Computed values

At the CHGNet 0.3.0 (machine-learned potential) level, HfMoO5 [I4mm] shows a lowest zone-center optical phonon frequency (negative if imaginary) of -144.0 cm⁻¹. At the HSE06@PBE level, a sheet of platinum ditelluride shows an E_vac − E_VBM of 4.94 eV. According to rev-vdW-DF2, Co3Ni2Ag [P-3m1] has a density of states N(E) averaged over approximately E_F ± 0.2 eV of 1.183 states/eV per atom, a spin polarization around the Fermi energy of -71.55 % and a maximum site-projected spin moment of 1.684 μ_B. According to PBE, ordered Si0.5Ge0.5 [P3m1] (uniaxial [1-100] strain of -1.5%) (remark: without LO-TO splitting) has a highest Γ-point phonon frequency of 464 cm⁻¹. Experiment gives Si0.5Ge0.5 (diamond-type random alloy, Fd-3m) a highest zone-centre phonon of 490 cm⁻¹ (film, 300 K, Raman scattering). According to r2SCAN, Ta3PtSi4 [Pm] has a volume per atom of 15.3 Å³/atom. At the r2SCAN level, VTaGe4 [Pmc2_1] (uniaxial [001] strain of +2%) shows a density of states N(E) averaged over approximately E_F ± 0.4 eV of 0.530 states/eV per atom, an elastic strain energy of 3.606 meV atom⁻¹ and a uniaxial stress σ (positive in tension) of 3.935 GPa. According to r2SCAN, HfGe3O8 [Cmmm] (biaxially strained by -1.2% in the (001) plane) has an a-axis length of 6.252 Å, a unit-cell edge length b of 6.375 Å, a c-axis lattice parameter of 5.998 Å, a mass density of 7.285 g/cm3, an avg. NN distance r_NN of 1.901 Å and a d_min(Ge–first shell) of 1.867 Å. At the PET-OMat-S (machine-learned potential) level, AlMoN2 [P-3m1] (constrained to the CrMoN2 lattice) (remark: without LO-TO splitting) shows a highest Γ-point phonon frequency of 714 cm⁻¹. At the PBE0@PBE level, a sheet of molybdenum(IV) telluride shows a theoretical electronic band gap of 2.35 eV. According to PET-MAD-S 1.6 (machine-learned potential), thallium arsenic selenide [R3m] (biaxially strained by -2% in the (10-10) plane) has a volume per atom of 30.1 Å³/atom. In the lab, unstrained Tl3AsSe3 (R3m) shows a volume of 28.50 Å³/atom (diffraction). At the PBEsol level, Sr2H2ClBr [P4mm] shows a hole eff. mass (directional harmonic avg.) of 0.793 mₑ, a G_Hill of 23.19 GPa, a VRH-averaged elastic modulus E of 58.45 GPa, an elastic modulus C11 of 79.03 GPa and an elastic modulus C12 of 23.36 GPa. At the PBE level, CsInHf2O6 [P4/mmm] (pressure: 9 GPa) shows an a-axis length of 4.092 Å, a c-axis lattice parameter of 8.071 Å, a mass density of 8.610 g/cm3, an avg. NN distance r_NN of 2.177 Å, a d_min(O–first shell) of 1.967 Å and a maximum first-shell bond length around oxygen of 2.068 Å. According to PBE, FePd2Pt [Pmmm] (remark: doubtful: it includes the strain energy of another functional's geometry) has a ΔH_f of -0.07 eV per atom. At the PBE level, K2TaNbO6 [P4/mmm] ([001]–[100] shear strain: +5.4%) (remark: doubtful) shows a hole eff. mass (directional harmonic avg.) of 1.477 mₑ. According to PBEsol, ordered Ge0.25Si0.75O2 [P321] has a volume per atom of 16.3 Å³/atom. At the r2SCAN level, titanium orthosilicate [P6_3mc] shows a mass density of 1.893 g/cm3, an avg. NN distance r_NN of 1.648 Å, an a-axis length of 5.582 Å, a c-axis lattice parameter of 9.098 Å and a mean Ti-site bond distance (CN = 4) of 1.798 Å. At the PBEsol level, In2GaAlSe6 [Cm] shows a mass density of 4.811 g/cm3, an avg. NN distance r_NN of 2.486 Å, an a-axis length of 14.35 Å, a unit-cell edge length b of 3.809 Å, a c-axis lattice parameter of 11.82 Å and a β (conventional cell) of 121.3 °. According to PBE, ordered Mg0.5Zn0.5O [P3m1] (pressure: 7.5 GPa) has a theoretical minimum direct band gap of 1.640 eV. When Mg0.5Zn0.5O (alloy, P63mc) is measured, the band gap is 4.5 eV (film). According to PET-MAD-S 1.6 (machine-learned potential), Ni2NBr [P3m1] (pressure: 5 GPa) has a volume per atom of 13.6 Å³/atom. According to PBEsol, 4H-Ge [P63/mmc] (+1% biaxial strain in the (0001) plane) has a lowest zone-center optical phonon frequency (negative if imaginary) of 46.20 cm⁻¹. At the PBE level, CaMgB8 [Pmn2_1] shows a volume per atom of 9.4 Å³/atom. According to PBE, La4BiSb [Cmcm] has a density of states N(E) averaged over approximately E_F ± 0.4 eV of 1.202 states/eV per atom and an energy difference ΔE with respect to the I4mm ordered configuration of 2.019 meV atom⁻¹. According to RPBE, Fe2CuAl [Pmmm] (remark: doubtful: it includes the strain energy of another functional's geometry) has a ΔH_f of -0.05 eV per atom. According to LDA, AgCuAl [R3m] (constrained to the AgCuIn lattice) has a theoretical electronic band gap of 0.00 eV.